DFT results

| Formula | Symmetry | Case | Method | Remark | Result | lab value |
|---|---|---|---|---|---|---|
| CdHgZnSe3 | P3m1 | (11-20) surface, 6.3 Å film | hybrid DFT (HSE06) | - | calculated smallest direct gap 2.172 eV | - |
| α-cristobalite silicon(IV) oxide | - | - | DFT (PBEsol) | - | volume 14.9 Å³/atom | volume = 14.11 Å³/atom (10 K, diffraction) |
| trigonal GeSi₅(112̄0) surface | P3m1, no. 156 | 3.9 Å film, hydrogen-capped | HSE06@PBE | - | calculated band gap 2.85 eV | - |
| HfTiN | Cmmm | neutral N vacancy (next to 4 Hf and 2 Ti), 24-atom cell, from the pure elements | WC | doubtful: it includes the strain energy of another functional's geometry | formation energy 4.97 eV | - |